DFT results

Formula	Space group	Case	experiment	Theory	Remark	Result
Au₄MnO₄	#121	-0.75% [001] uniaxial strain	-	PBE	-	lattice constant a 8.377 Å; lattice constant c 4.188 Å; density 10.25 g/cm³; mean distance to the nearest neighbour 1.982 Å; shortest distance from O to its first shell of neighbours 1.669 Å; longest distance from O to its first shell of neighbours 1.669 Å
antifluorite Li₂Se	-	-	-	r²SCAN+D3(BJ)	-	lowest optical phonon at the zone centre (negative if imaginary) 295.9 cm⁻¹
Co₃Fe₂Pt₃	#99	-	-	PW91	-	calculated band gap 0.00 eV
hcp Ag	#194	-	-	rSCAN	doubtful: it includes the strain energy of another functional's geometry	energy relative to the fcc structure -0.58 meV/atom
GaInO₃	#148	at 8 gigapascals	-	GLLB-SC	-	mean electron mass 0.26 m_e
zinc-blende AsGa	-	-1% [111] uniaxial strain	-	PBEsol	-	lowest optical phonon at the zone centre (negative if imaginary) 264.1 cm⁻¹
inverse trirutile Cr₂O₆W	-	without spin polarization	-	RPBE	-	density of states within about 0.4 eV of the Fermi level 0.694 states/eV per atom
NbSTe	#160	-	-	PBE+D3(BJ)	-	calculated band gap 0.00 eV
ordered In₀.₇₅Ga₀.₂₅As	#160	+1.2% [0001] uniaxial strain	-	PBE	-	volume 28.4 Å³/atom
Sb2Se3	-	sheet	-	LDA	-	mean distance to the nearest neighbour 2.795 Å; height between the outermost atoms 6.801 Å; lattice constant a 3.956 Å; mean distance from the Se site to its first shell of neighbours 2.850 Å
Ru₂Si	#194	in the unit cell of Ni₂Si	-	PBE	-	mean distance to the nearest neighbour 2.339 Å; mean distance from the Ru site to its first shell of neighbours 2.530 Å
CN₃Zr₄	#221	under biaxial strain of -1.5% in the (001) plane	-	PBEsol	-	density of states within about 0.2 eV of the Fermi level 0.282 states/eV per atom; mean in-plane stress, positive in tension -10.54 GPa
Sn	#194	-	Sn (I41/amd): volume = 27.06 Å³/atom (298 K, diffraction)	GFN1-xTB (tight binding)	-	volume 34.5 Å³/atom
AlLiO₂	#141	-	-	LDA	-	mean electron mass 0.46 m_e
CuPt-ordered GaP₀.₅As₀.₅	-	under biaxial strain of +1.5% in the (11-20) plane	-	PBEsol	-	energy relative to the unstrained cell 4.919 meV/atom; mean in-plane stress, positive in tension 2.416 GPa
AlCdInO₄	#160	-2% [0001] uniaxial strain	-	PBE+D3	doubtful: the differences between the cells may be largely numerical noise or rounding	hole mass (harmonic mean over directions) 3.594 m_e